We ran RPBE on CaCu5-type LaNi5 (space group P6/mmm) and found that its lattice parameter a is 5.053 angstrom and its c lattice constant is 4.023 angstrom. Experimentally, it has a = 5.017, c = 3.977 Å (CaCu5 type, 298 K). We ran SCAN on Cr2(SO4)3 (space group R-3) and found that its formation energy is -1.79 eV atom⁻¹. Measurements on it find a formation enthalpy of -695.7 kcal/mol (298 K). We ran HSEsol on Ba3Sr2Ti5O15 (space group C2/m) and found that its calculated direct gap Eg^dir is 3.42 eV. Experiment gives Ba0.6Sr0.4TiO3 (alloy, Pm-3m) a smallest direct gap of 3.55 eV (film, optical transmission). We ran revPBE on Ba9SrTi10O30 (space group P4) (remark: of the electrons alone, at long wavelengths) and found that its index of refraction is 2.35 and its birefringence is 0.231. We ran PBE+D3 on geikielite (MgTiO3) (space group R-3) and found that its lattice parameter a is 5.062 angstrom and its c lattice constant is 13.880 angstrom. Experiment gives it a = 5.054, c = 13.898 Å (ilmenite, ceramic, hexagonal setting, X-ray diffraction). When cubic spinel CdIn2O4 (geometry optimized with r2SCAN) is calculated with r2SCAN0, the calculated direct gap Eg^dir is 3.65 eV. When Zn2PN3 (space group Cmc21) is calculated with SCAN, the formation energy is -0.54 eV atom⁻¹. When CoP2 (space group P21/c) is calculated with r2SCAN+D3, the cell volume per atom is 12.7 Å^3/atom. When YbCl2 (space group Pbca) is calculated with optB88-vdW, the cell volume per atom is 24.7 Å^3/atom. When YbCl2 (Pbca) is measured, the volume is 25.61 Å³/atom (diffraction). When rock-salt CsF (space group Fm-3m) (on the r2SCAN structure) is calculated with AFQMC, under hydrostatic pressure (remark: in a supercell of 8 atoms, carried to the infinite crystal by the RPA), the bulk modulus is 28 GPa. Experimentally, it has a bulk modulus of 23.89 GPa (NaCl structure, 298 K, from single-crystal elastic constants). We ran optB88-vdW on L12 NbRh3 and found that its lattice parameter a is 3.893 angstrom. In the lab, NbRh3 (Pm-3m) shows a = 3.865 Å (diffraction). When C15 HfZn2 is calculated with MS2, the longitudinal wave velocity vl is 4.48 km/s, the S-wave velocity VS is 2.49 km/s and the Debye temperature is 330 K. Measurements on it find a Debye temperature of 289 K (calorimetric, low-temperature thermal measurement). We ran r2SCAN0 on jalpaite (Ag3CuS2) and found that its formation energy is -0.24 eV atom⁻¹. We ran vdW-DF-cx on mullite-type Bi2Fe4O9 and found that its spin magnetic moment of Fe is 3.44 μB and its spin magnetic moment of O is 0.34 μB. In the lab, Bi2Fe4O9 (Pbam) shows an ordered moment of 3.73 μB (single crystal, for Fe, 15 K, single-crystal neutron diffraction). We ran LC-ωPBE on Ag2WO4 (space group Pnn2) (on the r2SCAN structure) and found that its calculated direct gap Eg^dir is 8.30 eV. As measured, it has an optical gap of 3.22 eV (at an unstated temperature, on a commercial sample). When LaAl (space group Cmcm) is calculated with MACE-MPA-0 (a learned potential that was trained on PBE), at its own relaxed structure and not DFT's, the formation energy is -0.42 eV atom⁻¹. When orthorhombic SiS2 (space group Ibam) is calculated with revPBE+D3, the calculated VBM–CBM gap is 2.49 eV. When Tl3AsSe3 (space group R3m) is calculated with PBE0, the lattice parameter a is 10.152 angstrom and the c lattice constant is 7.235 angstrom. In the lab, it shows a = 9.8, c = 7.08 Å. When olivine-type Cd2GeO4 is calculated with MS2, the lattice parameter a is 11.198 angstrom, the b-axis lattice constant is 6.581 angstrom and the c lattice constant is 5.219 angstrom. In the lab, it shows a = 11.12, b = 6.57, c = 5.19 Å (diffraction, on the paper's own axes). We ran r2SCAN0 on Na2Ti2Sb2O (space group I4/mmm) and found that its total magnetic moment per atom is 0.29 μ_B/atom. When stannite-type Cu2ZnSnSe4 is calculated with HSE06, corrected for spin-orbit coupling, the formation energy is -0.52 eV atom⁻¹. As measured, Cu2ZnSnSe4 (I-4) has a formation enthalpy of -391.91 kJ/mol, or -0.50773 eV/atom (298 K, calorimetry from elements). We ran PBEsol on B2 RuGa (space group Pm-3m) and found that its formation energy is -0.30 eV atom⁻¹. Experimentally, RuGa (Pm-3m) has a formation enthalpy of -70.8 kJ/mol (powder, high-temperature direct synthesis calorimetry). When CaTa4O11 (space group P6322) is calculated with B3LYP, the formation energy is -3.25 eV atom⁻¹. When Ni (space group Fm-3m) is calculated with MS2, the cell volume per atom is 10.4 Å^3/atom. When it is measured, the volume is 10.94 Å³/atom (diffraction).